Computed values

## RuMoWTa [No. 216]
MACE-MPA-0 (machine-learned potential) results
volume: 16 Å³/atom

## BAl2As3 [No. 44]
GGA-PBEsol results
volume: 20 Å³/atom

## IrCuGa2 [P4/mmm]
GGA-PBEsol results
density of states within about 0.2 eV of the Fermi level: 0.372 states/eV per atom
mean Fermi velocity: 4.465 10⁵ m/s
Drude plasma energy (mean over directions): 4.808 eV
Drude plasma energy (in the basal plane): 4.388 eV
Drude plasma energy (along c): 5.554 eV
resistivity times mean free path, ρλ (mean over directions): 13.78 10⁻¹⁶ Ω m²

## Cu2CoTi [No. 99]
WC results
mean Fermi velocity: 2.726 10⁵ m/s

## AgCuTi2 [No. 123]
r²SCAN results
formation energy: 0.0 eV/atom

## cubic perovskite caesium calcium fluoride, at 4 GPa
WC results
volume: 17 Å³/atom

## AlB2-type LuB2 [P6/mmm]
GGA-PBEsol results
volume: 11 Å³/atom
expt.: volume = 11.26 Å³/atom (diffraction)

## AlCuAgTa [No. 99]
GGA-PBE results
formation energy: -0.1 eV/atom

## zincblende gallium(III) phosphide [No. 216], +1.5% biaxial strain in the (001) plane
GGA-PBE results
hole mass (harmonic mean over directions): 0.202 m_e
expt.: unstrained GaP (F-43m): hole mass = 0.6 m_e (weighted average)

## zincblende zinc(II) sulfide
PET-OMat-S (machine-learned potential) results
volume: 20 Å³/atom
expt.: volume = 19.09 Å³/atom (diffraction)

## CdTi [No. 129], +2% biaxial strain in the (001) plane
GGA-PBEsol results
volume: 18 Å³/atom
expt.: unstrained CdTi (P4/nmm): volume = 18.88 Å³/atom (diffraction)

## ordered Mg0.5Zn0.5O [No. 156]
GGA-PBEsol results
elastic constant C33: 175.0 GPa
elastic constant C44: 43.00 GPa
Poisson's ratio (Hill average): 0.353
longitudinal speed of sound in a polycrystal: 6.689 km/s
transverse speed of sound in a polycrystal: 3.189 km/s
elastic Debye temperature: 468.3 K

## 2H-NbLiS2, -1% uniaxial strain along [0001]
PET-MAD-S 1.6 (machine-learned potential) results
volume: 16 Å³/atom
expt.: unstrained NbLiS2 (P63/mmc): volume = 15.49 Å³/atom (diffraction)

## rock-salt LaTe [Fm-3m]
r²SCAN results
phonon-limited resistivity at 300 K: 30 μΩ cm
expt.: resistivity = 50 μΩ cm (NaCl type)

## AlAgPtRu [No. 216]
GGA-PBE results
density of states within about 0.2 eV of the Fermi level: 0.914 states/eV per atom
mean Fermi velocity: 3.394 10⁵ m/s

## NbRe2 [I4/mmm]
GGA-PBEsol results
density of states within about 0.2 eV of the Fermi level: 0.760 states/eV per atom
mean Fermi velocity: 6.335 10⁵ m/s
Drude plasma energy (mean over directions): 8.033 eV
Drude plasma energy (in the basal plane): 8.287 eV
Drude plasma energy (along c): 7.498 eV
resistivity times mean free path, ρλ (mean over directions): 5.759 10⁻¹⁶ Ω m²

## CsCl-type ruthenium monoaluminide
PET-MAD-S 1.6 (machine-learned potential) results
shear modulus (Hill average): 107.9 GPa
Young's modulus (Hill average): 274.4 GPa
elastic constant C11: 316.9 GPa
elastic constant C12: 141.8 GPa
elastic constant C44: 124.0 GPa
Poisson's ratio (Hill average): 0.272
expt.: shear modulus = 106 GPa (polycrystal, experimental column of Table 8), Young's modulus = 267 GPa (B2), Poisson's ratio = 0.28 (polycrystal, experimental column of Table 8)

## rocksalt sodium bromide, at 4 GPa
GW (G0W0@PBE) results
calculated smallest direct gap: 7.050 eV
expt.: NaBr (rock-salt, Fm-3m) at ambient pressure: band gap = 7.5 eV (approximate)

## ScAlN2 [R3m], +1.6% uniaxial strain along [1-100]
BLYP results
calculated smallest direct gap: 3.263 eV

## Mg2CaSb2 [No. 164], at 2 GPa
HSE06@PBE results
calculated band gap: 1.2 eV

## antifluorite dipotassium selenide
GLLB-SC results
calculated smallest direct gap: 5.692 eV

## cubic strontium dichloride, at 3 GPa
GW (G0W0@LDA) results
remark: doubtful: the step to a band edge, which was taken from another method's bands, may not hold here
calculated smallest direct gap: 8.040 eV
expt.: SrCl2 (Fm-3m) at ambient pressure: band gap = 7.5 eV

## AlNaSi [No. 129]
GGA-PBEsol results
resistivity times mean free path, ρλ (along c): 582.8 10⁻¹⁶ Ω m²

## AgCuAl3 [P3m1]
r²SCAN results
volume: 16 Å³/atom